C6H4LiNO3 (C2/c): calculated and measured properties

Volume
- experiment: 10.43 Å³/atom (130 K, diffraction)
- calculated, r²SCAN+rVV10: 10.03 Å³/atom